{"formula": "smithsonite (zinc carbonate)", "xc": "HSE06 with spin-orbit coupling where it matters, at 300 K", "density-of-states mass of the electrons in HSE06 [mₑ]": 1.15}
{"formula": "Fe2MoSi", "sg": "Fm-3m", "xc": "r2SCAN meta-GGA", "largest atomic moment [μB]": 1.99, "magnetisation [T]": 0.00, "size of the spin polarisation at Fermi level [%]": 0.00, "lead of parallel spins over the best other order [meV per magnetic atom]": -92.3}
{"formula": "CaLuSi2(210) slab", "sg": "P2_1/m", "xc": "r2SCAN meta-GGA", "surface energy [J/m2]": 0.93}
{"formula": "HfAuAl", "sg": "F-43m", "xc": "r2SCAN meta-GGA", "theoretical band gap [eV]": 0.82}
{"formula": "zinc orthovanadate", "sg": "P4_332", "xc": "r2SCAN meta-GGA", "magnetic moment [μB/atom]": 0.00}
{"formula": "Cu7Sb2Te2", "sg": "P4mm", "xc": "r2SCAN meta-GGA", "theoretical band gap [eV]": 0.00}
{"formula": "BeGeAs2", "sg": "Pna2_1", "xc": "r2SCAN+rVV10", "density [g/cm³]": 4.91, "energy above competing phases [meV/atom]": 14, "cohesive energy [eV/atom]": 3.75}
{"formula": "Ni3Pd", "sg": "Pmma", "measured": "Ni0.75Pd0.25 (alloy, Fm-3m): saturation moment per atom = 0.59 μB", "xc": "r2SCAN meta-GGA", "magnetic moment [μB/atom]": 0.67}